Simulation summary

Q: What does DFT-r2SCAN give for trigonal Mg3Zn2CdS3Se3 [P31m]?
A: The conduction-band effective mass is 0.18 m_e.

Task: estimate the DFT-PBE result for SrGa2P2 [P63/mmc] (remark: doubtful: the gap is so narrow that the bands may be inverted).
Answer: conduction-band effective mass 0.28 m_e

Q: What does DFT-PBEsol give for rhombohedral double perovskite Ba2BiTaO6?
A: The conduction-band effective mass is 0.48 m_e.

Q: What does DFT-PBEsol give for tetragonal CaPbZrHfO6 [I-4] (same cell size and shape as SrPbZrHfO6) (remark: doubtful)?
A: The conduction-band effective mass is 0.45 m_e.

Q: What does DFT-r2SCAN give for trigonal Cd3SSeTe [P3m1]?
A: The conduction-band effective mass is 0.10 m_e.

Task: estimate the r2SCAN+D3(BJ) result for orthorhombic Li2AgCl3 [Immm] (biaxial ε∥ = +0.8%, (100) plane).
Answer: conduction-band effective mass 0.47 m_e

Q: What does DFT-PBE give for tetragonal YGaN2 [P-4m2]?
A: The conduction-band effective mass is 0.22 m_e.

Task: estimate the DFT-PBEsol result for KLaSn2O6 [P4/mmm].
Answer: conduction-band effective mass 0.21 m_e

Task: estimate the revPBE+D3(BJ) result for Ba8As4OH2 [I4/mmm].
Answer: conduction-band effective mass 0.33 m_e

Task: estimate the DFT-PBEsol result for monoclinic ordered Hf0.25Zr0.25Ti0.5O2 [Pm] (+2% uniaxial deformation along [001], cell otherwise fixed).
Answer: conduction-band effective mass 1.03 m_e

Task: estimate the DFT (LDA) result for triclinic In2YAlN4 [P1].
Answer: conduction-band effective mass 0.18 m_e

Task: estimate the DFT-r2SCAN result for tetragonal lead bromide (PbBr2) [P42/mnm] (remark: doubtful).
Answer: conduction-band effective mass 0.50 m_e

Task: estimate the revTPSS result for TiSiO4 [P2] (+3.6% biaxial strain in the (001) plane, other dimensions held) (remark: doubtful).
Answer: conduction-band effective mass 7.00 m_e

Q: What does DFT (LDA) give for monoclinic GaAlBN3 [Cm] (at 16 GPa)?
A: The conduction-band effective mass is 0.57 m_e.

Q: What does rev-vdW-DF2 give for orthorhombic ordered W0.25Mo0.75Te2 [Imm2] (remark: doubtful)?
A: The conduction-band effective mass is 0.47 m_e.

Task: estimate the GLLB-SC result for trigonal ordered Sn0.5Si0.5C [P3m1] (same cell size and shape as PbSiC2).
Answer: conduction-band effective mass 0.34 m_e

Q: What does DFT (LDA) give for trigonal Al3As2Sb [P3m1]?
A: The conduction-band effective mass is 0.09 m_e.

Q: What does DFT-PBE give for rhombohedral ordered Sc0.8Ga0.2N [R-3m]?
A: The conduction-band effective mass is 0.31 m_e.

Q: What does DFT-PBE give for monoclinic lead pyrophosphate (Pb2P2O7) [P21/c] (remark: doubtful)?
A: The conduction-band effective mass is 0.86 m_e.

Q: What does r2SCAN+rVV10 give for rhombohedral bismuth oxyselenide (Bi2O2Se) [R3m]?
A: The conduction-band effective mass is 0.36 m_e.
In the lab, Bi2O2Se (tetragonal anti-ThCr2Si2 type, I4/mmm) shows an electron mass of 0.17 m_e (single crystal, in the basal plane, Shubnikov-de Haas).

Task: estimate the PBEsol+D3(BJ) result for monoclinic ordered Mg0.5Hg1.5GeSe4 [C2] (ε_biax = +1.6% in the (001) plane, all other strains zero).
Answer: conduction-band effective mass 0.06 m_e

Task: estimate the DFT-PBE result for PbFCl-type zirconium oxysulfide (biaxial ε∥ = -0.75%, (001) plane).
Answer: conduction-band effective mass 0.43 m_e

Q: What does DFT (LDA) give for Ca2Zn2S3Se [P3m1]?
A: The conduction-band effective mass is 0.21 m_e.

Task: estimate the DFT-PBE result for La3NbO7 [Cmcm] (-3% uniaxial strain along [100]) (remark: doubtful).
Answer: conduction-band effective mass 1.32 m_e

Q: What does DFT (LDA) give for rhombohedral SnGe2N4 [R3m]?
A: The conduction-band effective mass is 0.12 m_e.

Task: estimate the DFT (LDA) result for rock-salt AgCl [Fm-3m] (+1% biaxial strain in the (001) plane).
Answer: conduction-band effective mass 0.25 m_e
Experimentally, unstrained AgCl (Fm-3m) has an electron mass of 0.431 m_e (polaron mass, cyclotron resonance).

Q: What does optB88-vdW give for monoclinic lutetium stannate (Lu2Sn2O7) [C2/m]?
A: The conduction-band effective mass is 0.39 m_e.

Q: What does DFT-PBE give for orthorhombic ordered Sc0.4In0.4Al0.2N [Imm2] ([100], [010] shear strain component = +2.25%)?
A: The conduction-band effective mass is 0.18 m_e.

Task: estimate the DFT-PBEsol result for double perovskite Cs2CuBiCl6 (at 2 GPa).
Answer: conduction-band effective mass 0.38 m_e

Task: estimate the WC result for TiSi2O6 [C2] (remark: doubtful).
Answer: conduction-band effective mass 4.95 m_e

Q: What does DFT (LDA) give for orthorhombic InGa2PAs2 [Imm2] (biaxial ε∥ = -1%, (001) plane)?
A: The conduction-band effective mass is 0.03 m_e.

Q: What does GFN1-xTB (tight binding) give for trigonal WSSe [P3m1] (-1.5% [11-20] uniaxial strain) (remark: doubtful)?
A: The conduction-band effective mass is 0.66 m_e.